Formula, Space group, System, Method, Remark, Result, expt.
HgSO4, Pmn2_1, -, r2SCAN+D4, -, lattice constant a 6.620 Å; cell length b 4.766 Å; cell parameter along the c axis 4.821 Å, "a = 6.581, b = 4.785, c = 4.821 Å (diffraction, on the paper's own axes)"
Co2FeSi, Fm-3m, -, AM05, -, cell volume per atom 11 Å³/atom, -
B4C, Cm, -, rev-vdW-DF2, -, formation energy from the elements -0.1 eV per atom, B4C (R-3m): formation enthalpy = -71.13 kJ/mol (298 K)
vacancy-ordered double perovskite Rb2SnBr6, Fm-3m, -, HSE06 hybrid DFT, -, cell volume per atom 37 Å³/atom, -
GdMnO3, Pnma, -, B3LYP, -, lattice constant a 5.998 Å; cell length b 7.431 Å; cell parameter along the c axis 5.386 Å, "a = 5.318, b = 5.866, c = 7.431 Å (orthorhombic distorted perovskite (Pbnm), single crystal, Pbnm setting, on the paper's own axes)"
tetragonal V5Si3, -, -, r2SCAN0, -, lattice constant a 9.272 Å; cell parameter along the c axis 4.652 Å, "a = 9.428, c = 4.75 Å (T1, tetragonal)"
zircon-type ErVO4, -, -, LAK, -, elastic stiffness c33 323 GPa; elastic stiffness c44 49.1 GPa; elastic stiffness c66 21.3 GPa, "C33 = 313 GPa (Brillouin scattering), C44 = 50.1 GPa (Brillouin scattering), C66 = 17.7 GPa (Brillouin scattering)"
cubic Laves phase GdAl2, -, -, r2SCAN meta-GGA, -, magnetic moment per atom 2.5 μB/atom, "saturation moment per atom = 2.3 μB (MgCu2 type (C15), 0 K)"
rock-salt CaO, Fm-3m, -, HSE06+D3, -, formation energy from the elements -3.2 eV per atom, formation enthalpy = -635.09 kJ/mol
CoSb3, Im-3, -, optB86b-vdW, -, B0 89 GPa, bulk modulus = 84 GPa (skutterudite)
SrHfO3, Pnma, -, vdW-DF2, -, formation energy from the elements -3.7 eV per atom, "formation enthalpy = -1784 kJ/mol (298 K, Kubaschewski's thermochemical tables)"
InF3, R-3c, -, r2SCAN meta-GGA, -, calculated Eg^dir 5.18 eV, band gap = 8.2 eV
Sn2P2S6, Pc, -, LAK, it relaxed far from the starting structure, lattice constant a 6.729 Å; cell length b 7.660 Å; cell parameter along the c axis 12.129 Å; beta 123.86 °, "a = 6.523 Å (293 K, X-ray powder diffraction, on the paper's own axes)"
pyrite-type OsS2, Pa-3, -, r2SCAN meta-GGA, -, formation energy from the elements -0.5 eV per atom, "formation enthalpy = -146.9 kJ/mol, or -0.5075 eV/atom (298 K)"
tetragonal AgGaS2, -, -, B3LYP, "of the electrons alone, at long wavelengths", refractive index n 2.41; birefringence Δn 0.0409, "refractive index = 2.4 (chalcopyrite, mid-infrared), size of the birefringence = 0.054 (at 10600 nm)"
Lu, P6_3/mmc, -, vdW-DF3-opt2, -, magnetic moment per atom 0.0 μB/atom, -
β-Ti3Au, Pm-3n, -, r2SCAN+D4, -, local spin moment on Ti 0.28 μ_B, -
Ca2MgSi2O7, P-421m, -, r2SCAN0, -, lattice constant a 7.788 Å; cell parameter along the c axis 4.964 Å, "a = 7.835, c = 5.009 Å (akermanite)"
NaAsS2, P2_1/c, based on the r2SCAN crystal structure, QSGW, -, calculated bandgap energy 3.0 eV, band gap = 2.23 eV
SmPd2Al3, P6/mmm, -, r2SCAN meta-GGA, -, lattice constant a 5.409 Å; cell parameter along the c axis 4.213 Å, "a = 5.397, c = 4.199 Å (single crystal, 20 K, single-crystal neutron diffraction)"
LuNiC2, Amm2, -, PBE0, -, Debye temperature TD 511 K, "LuNiC2 (monoclinic CDW superstructure, Cm): Debye temperature = 500 K (single crystal, calorimetric, low temperature specific heat)"
BiCdO2Cl, P2_1/m, r2SCAN+rVV10 optimized structure, HISS, -, calculated bandgap energy 4.7 eV, -
Cu2MnAl Heusler alloy, Fm-3m, -, optB88-vdW, -, lattice constant a 5.923 Å, "a = 5.947 Å (Cu2AlMn type (L21), high-temperature phase)"
Heusler Fe2MnSi, -, -, DFT-LDA, -, cell volume per atom 10 Å³/atom, volume = 10.92 Å³/atom (diffraction)
ErCl3, C2/m, -, BLYP, it relaxed far from the starting structure, formation energy from the elements -2.4 eV per atom, formation enthalpy = -998.7 kJ/mol (298 K)
EuGa2Se4, Fddd, -, B3LYP, -, cell volume per atom 29 Å³/atom, volume = 26.18 Å³/atom (diffraction)
Sm2Mn3Sb4S12, C2/m, -, revPBE+D3, D3 may have made this false; in its own antiferromagnetic order; 4f moments left out, magnetic moment per atom 0.0 μB/atom, -
CaZnOS, P6_3mc, -, LAK, -, cell volume per atom 18 Å³/atom, -
gray tin (Sn), -, -, B3LYP, -, cell volume per atom 37 Å³/atom, volume = 34.19 Å³/atom (diffraction)
B2 TiCo, Pm-3m, -, RPBE, -, elastic stiffness c33 245 GPa; elastic stiffness c44 68.3 GPa; elastic stiffness c66 68.3 GPa, C44 = 68 GPa (rectangular parallelepiped resonance)
V2CAs, P6_3/mmc, -, DFT (PBEsol), -, cell volume per atom 12 Å³/atom, -
vacancy-ordered double perovskite Rb2TeBr6, Fm-3m, r2SCAN+rVV10 optimized structure, an optimally tuned hybrid with spin-orbit coupling, -, calculated Eg^dir 3.49 eV, -